DFT-PBEsol gives ordered In$_{0.25}$Al$_{0.75}$N in P3m1, trigonal (-3.6% [0001] uniaxial strain, lateral dimensions fixed) (remark: without LO-TO splitting) a top optical phonon of 841 cm⁻¹. DFT-PBEsol predicts that LiMgH$_{2}$ in P4/mmm, tetragonal (remark: without LO-TO splitting) has a top optical phonon of 1470 cm⁻¹. PET-OMAD-S (machine-learned potential) gives cubic ZrN (+2.25% strain applied along the [001] axis) (remark: without LO-TO splitting) a top optical phonon of 501 cm⁻¹. MACE-MPA-0 (machine-learned potential) predicts that MgCd$_{2}$Sn$_{3}$O$_{6}$ in P3m1, trigonal (remark: without LO-TO splitting) has a top optical phonon of 447 cm⁻¹. DFT-PBE gives L12 LaPd$_{3}$ ((001) plane strained biaxially by -2%) (remark: without LO-TO splitting) a top optical phonon of 163 cm⁻¹. Experimentally, ZrO2 (monoclinic, P21/c) has a highest zone-centre phonon of 753 cm⁻¹ (powder, Raman spectroscopy). DFT-PBEsol gives rutile-type ZrO$_{2}$ (remark: without LO-TO splitting) a top optical phonon of 756 cm⁻¹. DFT-PBEsol gives δ-VN (remark: without LO-TO splitting) a top optical phonon of 392 cm⁻¹. MACE-MPA-0 (machine-learned potential) gives Nb$_{4}$CdAlC$_{2}$ in P$\bar{6}$m2, hexagonal (remark: without LO-TO splitting) a top optical phonon of 525 cm⁻¹. DFT-PBE predicts that GaAl$_{2}$P$_{3}$ in P3m1, trigonal (remark: without LO-TO splitting) has a top optical phonon of 433 cm⁻¹. PET-MAD-S 1.6 (machine-learned potential) predicts that NbMo$_{4}$ in Fmmm, orthorhombic (remark: without LO-TO splitting) has a top optical phonon of 213 cm⁻¹. DFT-PBEsol gives Zr2N2S in P63/mmc (remark: without LO-TO splitting) a top optical phonon of 630 cm⁻¹. GFN1-xTB (tight binding) predicts that In2PAs in P3m1 (+2% biaxial strain in the (0001) plane) (remark: without LO-TO splitting) has a top optical phonon of 340 cm⁻¹. DFT-r2SCAN gives HfNiSi in F-43m (remark: without LO-TO splitting) a top optical phonon of 309 cm⁻¹. PET-OMat-S (machine-learned potential) gives BaFe2SnO6 in P4/mmm (remark: without LO-TO splitting) a top optical phonon of 562 cm⁻¹. Measurements on unstrained KNbO3 (orthorhombic perovskite, Amm2) find a highest zone-centre phonon of 600 cm⁻¹ (ceramic, 300 K, Raman). DFT-r2SCAN predicts that KNbO3 in P4mm (-2.25% uniaxial strain along [110], other dimensions held) (remark: without LO-TO splitting) has a top optical phonon of 632 cm⁻¹. DFT-PBEsol gives AlB2-type HfB2 in P6/mmm (remark: without LO-TO splitting) a top optical phonon of 820 cm⁻¹. r2SCAN+rVV10 gives MoAsBr in R3m, rhombohedral (at p = 2 GPa) (remark: without LO-TO splitting) a top optical phonon of 319 cm⁻¹. PET-MAD-S 1.6 (machine-learned potential) gives In$_{5}$GaSb$_{3}$As$_{3}$ in Cm, monoclinic (remark: without LO-TO splitting) a top optical phonon of 225 cm⁻¹. DFT-PBEsol predicts that WN in P63mc (-3.6% biaxial strain in the (0001) plane) (remark: without LO-TO splitting) has a top optical phonon of 766 cm⁻¹. SevenNet-l3i5 (machine-learned potential) predicts that Ba$_{2}$TiRuO$_{6}$ in Fm$\bar{3}$m, cubic (remark: without LO-TO splitting) has a top optical phonon of 672 cm⁻¹. Experimentally, SrSe (Fm-3m) has a zone-centre TO phonon of 141 cm⁻¹. DFT (LDA) gives SrSe in Fm$\bar{3}$m, cubic (remark: without LO-TO splitting) a top optical phonon of 144 cm⁻¹. Measurements on unstrained LiNbO3 (R-3) find a highest zone-centre phonon of 738 cm⁻¹ (powder, Raman scattering). DFT (LDA) gives ferroelectric LiNbO$_{3}$ ((0001) plane strained biaxially by -1.5%) (remark: without LO-TO splitting) a top optical phonon of 896 cm⁻¹. Stillinger-Weber (force field) gives ordered Zn$_{0.5}$Hg$_{0.5}$Te in R3m, rhombohedral ((0001) plane strained biaxially by -2%) (remark: without LO-TO splitting) a top optical phonon of 270 cm⁻¹. DFT-PBEsol gives ordered Mg$_{0.25}$Cd$_{0.5}$Zn$_{0.25}$S in P3m1, trigonal (remark: without LO-TO splitting) a top optical phonon of 374 cm⁻¹.